DFT results

| Formula | Space group | System | Theory | Remark | Result | expt. |
|---|---|---|---|---|---|---|
| TaNb₂Mo₂Rh | I4mm, no. 107 | at 16 GPa | r2SCAN meta-GGA | - | cell volume per atom 15 Å^3/atom | - |
| InSnSb | P3m1, no. 156 | on the lattice of AuSnSb | r2SCAN meta-GGA | - | density of states within about 0.2 eV of the Fermi energy 0.375 states/eV per atom | - |
| Pb4SSe2Te | P4/mmm | +0.5% biaxial strain in the (001) plane | GFN1-xTB (tight binding) | - | cell volume per atom 27 Å^3/atom | - |
| LaNiPdAs₂ | I-4m2, no. 119 | - | HSE06 hybrid DFT | - | lowest q = 0 optical phonon frequency ν_opt (minus sign if imaginary) 45.55 cm^-1 | - |
| ScGaAl₂N₄ | Pmm2, no. 25 | +2% biaxial strain in the (001) plane, other dimensions held | r2SCAN meta-GGA | - | lowest q = 0 optical phonon frequency ν_opt (minus sign if imaginary) 161.6 cm^-1; mean clamped-ion dielectric constant 5.246; direction-averaged n(0) 2.290 | - |
| Ti4Ru3Cu | Pmmm | - | MS0 | doubtful: it includes the strain energy of another functional's geometry | E_f -0.7 eV/atom | - |
| cubic Ca₂Sn | - | - | BLYP+D3 | - | cell volume per atom 35 Å^3/atom | - |
| Al2GaB6 | R-3m | - | PET-OMat-S (machine-learned potential) | - | E_f 0.1 eV/atom | - |
| Rb2HfBrI5 | I4mm | - | r2SCAN meta-GGA | - | calculated minimum vertical band gap 2.441 eV | - |
| Ni₂Ag₂SnSb | P4mm, no. 99 | - | HSE06 hybrid DFT | doubtful | density of states within about 0.2 eV of the Fermi energy 0.375 states/eV per atom | - |
| InGaAl2N4 | P3m1 | - | PET-MAD-S 1.6 (machine-learned potential) | - | E_f -0.9 eV/atom | - |
| Li₂CaI₄ | C2/m, no. 12 | - | r2SCAN meta-GGA | - | electron effective mass 0.82 m_e | - |
| Co₄CuAgAl₂ | Cmmm, no. 65 | - | HSE06 hybrid DFT | without LO-TO splitting | highest-frequency Γ mode without LO–TO splitting 303 cm^-1 | - |
| BaInGa₃ | I-4m2, no. 119 | - | HSE06 hybrid DFT | - | calculated bandgap 0.0 eV | - |
| Na2La4Ta2S11O | P1 | at 1.5 GPa | revPBE0 | - | calculated bandgap 3.0 eV | - |
| Ti2VSi6 | C222 | - | LAK | doubtful: it includes the strain energy of another functional's geometry | E_f -0.4 eV/atom | - |
| HgIn₄P₄Se | R3m, no. 160 | - | r2SCAN meta-GGA | - | calculated minimum vertical band gap 0.642 eV | - |
| Ta₂Nb₂CN | Imm2, no. 44 | - | HSE06 hybrid DFT | - | calculated bandgap 0.0 eV | - |
| IrSiS | P2₁/c, no. 14 | - | r2SCAN meta-GGA | - | calculated bandgap 1.3 eV | - |
| TiAg₂ | P4/nmm, no. 129 | - | HISS | without LO-TO splitting | highest-frequency Γ mode without LO–TO splitting 321 cm^-1 | - |
| In₃Al₂GaSb₆ | P31m, no. 157 | - | r2SCAN meta-GGA | - | E_f -0.2 eV/atom | - |
| NaBiSe₂ | R3m, no. 160 | - | r2SCAN meta-GGA | - | calculated bandgap 1.2 eV | - |
| Li₂TlAsI₆ | R-3, no. 148 | - | HSE06 hybrid DFT | - | cell volume per atom 38 Å^3/atom | - |
| L12 Pt₃In | - | +0.75% uniaxial strain along [111] | r2SCAN meta-GGA | - | cell volume per atom 16 Å^3/atom | unstrained Pt3In (Pm-3m): volume = 15.86 Å³/atom (diffraction) |